Calculated properties

crystal & symmetry & method & remark & volume [Å³ per atom] & lab value \\
\hline
Hg$_{3}$SSe$_{2}$ & Cmc2$_{1}$ & Stillinger-Weber (force field) & - & 27.1 & - \\
V$_{6}$CrMo$_{3}$Al$_{2}$ & I4mm & r²SCAN & - & 14.0 & - \\
Fe$_{3}$Pt$_{6}$Mn$_{2}$Ni & C2/m & HSE12s & not the ground state & 14.9 & - \\
NaTi$_{2}$TaO$_{6}$ & R-3 & PBEsol & - & 11.8 & - \\
InAlTe$_{2}$S & Cm & r2SCAN+D3(BJ)-ATM & - & 29.2 & - \\
CsTl$_{3}$Cd$_{2}$Ti$_{2}$O$_{8}$ & P-4 & MACE-MPA-0 (machine-learned potential) & - & 19.8 & - \\
BaInSnH & P3m1 & PBEsol & - & 25.4 & - \\
YRhIn & P-62m & r²SCAN & - & 21.2 & - \\
Ba4Cu3 & C2/m & HISS & - & 40.5 & - \\
MoWMnAl & F-43m & SevenNet-0 (machine-learned potential) & - & 14.6 & - \\
ordered Mg$_{0.2}$Cd$_{0.6}$Zn$_{0.2}$Te & R3m & PBEsol & - & 32.8 & - \\
Zn3BPO7 & Cm & r²SCAN & - & 11.0 & volume = 10.90 Å³/atom (diffraction) \\